Computed values

With DFT (r2SCAN), we obtain for CaLa₃Pt₂Si₂ (space group P1, triclinic) a calculated density of 7.360 g cm⁻³, an average nearest-neighbour interatomic distance of 2.774 Å, a unit-cell edge length a of 7.175 Å, a lattice parameter b of 7.203 Å and a lattice parameter c of 8.938 Å.

Calculations on Au₂AgIn₂Sn (space group R3m, rhombohedral) (under biaxial strain of -3.6% in the (0001) plane) with DFT (r2SCAN) yield an ε⊥ (normal to the (0001) plane) of 5.077 %.

Calculations on HfIrGa₅ (space group P4/mmm, tetragonal) with r2SCAN+D3(BJ)+SOC yield an average volume per atom of 16.6 Å³/atom.

Calculations on HfSe2 (space group Pca21) with PET-OMat-S (machine-learned potential) yield an arithmetic mean of the Voigt and Reuss shear moduli of 34.70 GPa, a Hill Young's modulus EH of 90.54 GPa, a Poisson's ratio (Voigt–Reuss–Hill average) of 0.305, a longitudinal sound speed in the polycrystalline material of 3.920 km/s, a vt (polycrystal) of 2.078 km/s and a ΘD (elastic) of 242.5 K.

With DFT (r2SCAN), we obtain for Ba₃Al₂O₆ (space group I4/mmm, tetragonal) a calculated density of 5.744 g cm⁻³, an average nearest-neighbour interatomic distance of 2.112 Å, a unit-cell edge length a of 3.862 Å, a lattice parameter c of 21.78 Å and a mean Al-site bond distance (CN = 5) of 1.932 Å.

Calculations on TlPbIBr₂ (space group Cmc2₁, orthorhombic) with DFT (r2SCAN) yield an E_f of -1.08 eV/atom.

Calculations on CuV2O6 (space group P-1) (+2% uniaxial strain along [001]) with hybrid DFT (HSE06) yield a unit-cell edge length a of 3.581 Å, a lattice parameter b of 5.056 Å, a lattice parameter c of 6.931 Å, a calculated density of 3.627 g cm⁻³, an average nearest-neighbour interatomic distance of 1.719 Å and a smallest first-neighbour distance of oxygen of 1.628 Å. As measured, CuV2O6 (triclinic, P-1) has a = 9.168, b = 3.543, c = 6.478 Å (crystal structure determination, on the paper's own axes).

Calculations on BaAl4O7 (space group C2/c) (+2.4% uniaxial strain along [001]) with DFT (r2SCAN) yield a strain energy Es of 3.927 meV per atom and a tension-positive uniaxial stress of 4.017 GPa.

With DFT-PBEsol, we obtain for a nanosheet of WReSeS₃ (εxx = +2%, other strain components zero, x ∥ shortest lattice vector) (remark: doubtful) a vacuum work function of 4.13 eV.

Calculations on Co₂Ag₂Rh₃ (space group Cm, monoclinic) (fixed Co₂Ag₂Cu₃ cell) with DFT-PBEsol yield an average nearest-neighbour interatomic distance of 2.499 Å and a mean Rh-site bond distance (CN = 12) of 2.634 Å.

With DFT-PBEsol, we obtain for MgCuMo₂O₈ (space group P2, monoclinic) an E_f of -1.95 eV/atom.

Calculations on La₄SbS₇ (space group P4̄m2, tetragonal) with SevenNet-0 (machine-learned potential) (remark: without LO-TO splitting) yield a highest-frequency Γ mode without LO–TO splitting of 263 cm-1.